In2ZrBr6 (P4/mnc) by r²SCAN+rVV10 -> ρ_calc 4.70 g cm⁻³, formation energy with respect to competing phases 5 meV atom⁻¹, atomization energy per atom 3.48 eV/atom
metaboric acid (HBO2) (Cc) by r²SCAN+rVV10 -> E_f -1.99 eV/atom; vs measured: HBO2 (phase not stated): formation enthalpy -794.25 kJ/mol (298.15 K)
LiMgNiPt (F-43m) by r2SCAN -> net spin moment 0.00 μB/atom
RbLiBr2 (Cmc21) by r2SCAN -> cell volume per atom 31.7 Å³ per atom; vs measured: RbLiBr2 (Cmcm): volume 31.56 Å³/atom (diffraction)
Hg2NbMoSe4 (Pmm2) by r²SCAN with spin-orbit coupling -> average band spin splitting at the Fermi energy calculated with r2SCAN 61 meV
Cu9Ga13S24 (P-4) by r2SCAN -> CBM effective mass 0.47 m_0
K2Te (Fm-3m) by HSE06 -> theoretical minimum vertical gap between the valence and conduction bands 3.05 eV
Sb3O3(BO3) (R3) by r²SCAN+rVV10 -> ρ_calc 4.79 g cm⁻³, formation energy with respect to competing phases 110 meV atom⁻¹, atomization energy per atom 4.81 eV/atom
Zr8Zn (P-62m) by r²SCAN+rVV10 -> ρ_calc 6.65 g cm⁻³, atomization energy per atom 5.46 eV/atom, D(E_F) 1.031 per eV per atom
Ho2CBi (P63/mmc) by linear response in PBEsol -> electron-phonon coupling parameter λ_el-ph 0.54
Ta3SnH2 (R32) by r2SCAN -> E_f -0.09 eV/atom
BaPdGe3 (I4mm) by r2SCAN -> ⟨σ_abs⟩/V over the 700–1350 nm band for a small sphere in H₂O 6.4 μm² per μm³, ⟨σ_abs⟩/V over the 400–700 nm band for a small sphere in H₂O 14.6 μm² per μm³